Simulation summary

Crystal & Space group & System & measured & Method & Result \\
\hline
VBiS4 & P-6m2 & +2.4% [11-20] uniaxial strain, lateral dimensions fixed & - & PBE+D3(BJ) & DOS near E_F (about ±0.2 eV) 0.687 states/eV per atom; electron spin polarization in an energy window around E_F -10.32 %; maximum local spin moment 0.941 μB; strain-induced change in total energy 3.368 meV per atom; uniaxial stress (tension positive) 2.274 GPa \\
KSn2Br5 & I4/mcm & on the lattice of KSn2I5 & - & DFT-PBE & calculated E_g 2.52 eV \\
CdAl11 & Amm2 & - & - & RPBE & DOS near E_F (about ±0.4 eV) 0.389 states/eV per atom \\
GaSc3O6 & R3 & (11-20) biaxial strain, ε = +1.5% & - & DFT-PBEsol & strain-induced change in total energy 4.023 meV per atom; mean in-plane stress (negative in compression) 4.051 GPa \\
3C-AlN & - & - & AlN (F-43m): smallest direct gap 5.93 eV (film, spectroscopic ellipsometry) & PBE0 & calculated E_g (direct) 6.555 eV \\
Cd2SeTe & P-4m2 & - & - & MACE-MPA-0 (machine-learned potential) & volume per atom 33.3 Å³ per atom \\
CdMg2AsP & Pmm2 & -2.4% uniaxial deformation along [010] & - & DFT-PBEsol & cell length a 3.847 Å; cell length b 3.763 Å; unit-cell edge length c 20.84 Å; D_calc 4.408 g/cm³; mean nearest-neighbour distance 2.642 Å; minimum first-shell distance around As 2.680 Å \\
Zn3HgTe4 & P3m1 & - & - & DFT-PBEsol & lowest Γ-point phonon frequency excluding acoustic modes (imaginary reported as negative) 22.85 cm⁻¹ \\